First-principles data

HSE06@PBE run on CdZnTe2 (P3m1), (11-20) surface, 4.5 Å film finished: electron affinity = 3.01 eV
HSE run on gamma-Si3N4 (Fd-3m), C substituting for N, 3.12% C finished: calculated largest spacing between adjacent energy levels near the Fermi level = 3.334 eV, calculated E_LUMO − E_HOMO = 0.000 eV, net spin magnetic moment per cell = 1 μB, largest single-site spin moment (m_max) = 0.289 μB [observed: undoped Si3N4 (cubic spinel, Fd-3m): band gap 4.8 eV (powder, soft X-ray absorption and emission spectroscopy)]
DFT-LDA run on monoclinic PdPtSe2S2 (P2_1/c, no. 14), neutral Pt on the Pd site (PtPd), 24-atom supercell, referenced to the pure elements finished: ΔE_f = 0.06 eV
GGA-PBE run on tetragonal manganese oxide (MnO2) (P4_2nm, no. 102), neutral vacancy on the Mn sublattice (VMn), 36 atoms per supercell (remark: doubtful) finished: net spin magnetic moment per cell = 0.123 μB, largest single-site spin moment (m_max) = 2.467 μB
DFT-LDA run on tetragonal ordered Hf0.5Ti0.5N (P4/mmm, no. 123) finished: near-Fermi-level density of states (DOS, window half-width ≈ 0.2 eV) = 0.377 states/eV per atom, average Fermi velocity = 7.873 10⁵ m/s
r²SCAN run on cubic strontium silicide (SrSi2) (P4_132, no. 213), (001) face, 9.8 Å slab (remark: doubtful) finished: average nearest-neighbor distance ⟨d_NN⟩ = 2.638 Å, min. internuclear distance = 2.347 Å
GGA-PBE run on InGaPAs (P3m1), neutral In vacancy, 36-atom cell (remark: doubtful) finished: net spin magnetic moment per cell = 0.247 μB, largest single-site spin moment (m_max) = 0.042 μB
GGA-PBE run on zinc-blende HgSe (110) surface, 11.1 Å slab finished: electron affinity = 5.01 eV
GGA-PBEsol run on trigonal WNbCN (11-20) surface (P3m1, no. 156), 4.4 Å slab finished: near-Fermi-level density of states (DOS, window half-width ≈ 0.2 eV) = 0.805 states/eV per atom
GGA-PBE run on Rb3Bi, (0001) film, about 12 Å thick, with Na for the outermost Rb (remark: doubtful) finished: work function Φ = 3.08 eV
r²SCAN run on hexagonal ordered Ta0.5Nb0.5C (P-6m2, no. 187), substitutional Ru on the Ta site (RuTa) (site 1 of 2), substitution level 1/9 finished: near-Fermi-level density of states (DOS, window half-width ≈ 0.4 eV) = 0.395 states/eV per atom
GGA-PBE run on TiMoCoAu (P4mm), (110) surface, 6.7 Å film finished: average nearest-neighbor distance ⟨d_NN⟩ = 2.545 Å, z_max − z_min of the slab's atomic positions = 4.676 Å, min. internuclear distance = 2.393 Å
GGA-PBE run on Ti3ZrTe4P2, neutral vacancy on the Ti sublattice (VTi) (site 3 of 3) in a sheet, 20 atoms per supercell finished: near-Fermi-level density of states (DOS, window half-width ≈ 0.4 eV) = 0.530 states/eV per atom
HSE06@PBE run on trigonal Pb6SeTe5 (10-10) surface (P-3m1, no. 164), 3.9 Å slab finished: electron affinity = 3.88 eV
SevenNet-0+D3(BJ) (machine-learned potential) run on orthorhombic Ca6SiGeO2 (Imm2, no. 44) finished: mixing energy relative to Ca3SiO and Ca3GeO in the Imma structure = -1.647 meV/atom
DFT-LDA run on trigonal In2GaP2As (P3m1, no. 156), substitutional Pb on the Ga site (PbGa), substitution level 1/4 finished: energy of substitution = 1.53 eV